DFT results

rSCAN run on cubic KNaVF6 (F-43m, cubic), +2% biaxial strain parallel to (001) finished: computed band-gap energy = 0.67 eV
BLYP+D3 run on orthorhombic MgGeAs2 (magnesium germanium arsenide) (Pna2_1, orthorhombic) finished: conduction-band effective mass = 0.07 m0
DFT (LDA) run on tetragonal Ag2MnGeSe4 (I-42m, tetragonal) (remark: not the ground state) finished: magnetic moment = 0.62 μB/atom
DFT-PBEsol run on La2ScIn9 (P-3m1), +1% biaxial strain in the (0001) plane finished: out-of-plane strain normal to (0001) = -0.701 %
MACE-MPA-0+D3(BJ) (machine-learned potential) run on rhombohedral YSc3InN5 (R3m, rhombohedral) finished: compression modulus = 187 GPa
DFT-PBEsol run on ScAlGa2N4 (Pm), +1.8% shear strain between [001] and [100] (remark: doubtful) finished: orientationally averaged effective hole mass (harmonic average) = 1.380 m0
DFT-PBEsol run on tetragonal NbIrAl2 (I-4m2, tetragonal) finished: density of states within about 0.2 eV of the Fermi energy = 0.643 states/eV per atom, average Fermi velocity = 3.213 10⁵ m/s
MACE-MPA-0 (machine-learned potential) run on monoclinic Ru2PtNiGe4 (Pm, monoclinic) finished: wavenumber of the lowest-lying optical phonon at the Brillouin zone centre (negative if imaginary) = 58.25 cm-1
DFT-PBE run on rhombohedral Zr3TiN4 (R-3m, rhombohedral) finished: density of states within about 0.2 eV of the Fermi energy = 0.357 states/eV per atom
PW91 run on cubic NbRu2Mn (Fm-3m, cubic) finished: cell volume per atom = 14.8 Å^3/atom
DFT-PBEsol run on tetragonal germanium dioxide, under 6 GPa finished: a = 4.381 Å, c = 2.875 Å, density = 6.299 g cm⁻³, average nearest-neighbor distance = 1.876 Å, minimum distance from Ge to its nearest neighbors = 1.876 Å, distance from germanium to the furthest atom in its first coordination sphere = 1.892 Å; vs observed: GeO2 (P42/mnm) at ambient pressure: a = 4.395, c = 2.86 Å (X-ray diffraction); GeO2 (tetragonal, P42/mnm) at ambient pressure: density 6.28 g/cm³ (single crystal)
WC run on tetragonal InLiSe (P4/mmm, tetragonal) (remark: doubtful) finished: average Fermi velocity = 7.420 10⁵ m/s
Stillinger-Weber (force field) run on rhombohedral HgZnSeTe (R3m, rhombohedral), -1% axial strain in the [11-20] direction finished: cell volume per atom = 28.1 Å^3/atom
PET-OMAD-S (machine-learned potential) run on hexagonal Cu6Ir3Pt (P-6m2, hexagonal), +1.2% biaxial strain parallel to (0001) finished: E_strain = 5.114 meV atom⁻¹, average in-plane stress (tensile positive) = 5.126 GPa
MACE-MPA-0 (machine-learned potential) run on tetragonal In6AlP7 (I-4m2, tetragonal), +3% biaxial strain parallel to (001) finished: E_strain = 11.31 meV atom⁻¹, average in-plane stress (tensile positive) = 2.310 GPa
GFN1-xTB (tight binding) run on tetragonal InAlP2 (P-4m2, tetragonal), +1.6% axial strain in the [001] direction finished: E_strain = 0.980 meV atom⁻¹, uniaxial stress (tension positive) = 0.837 GPa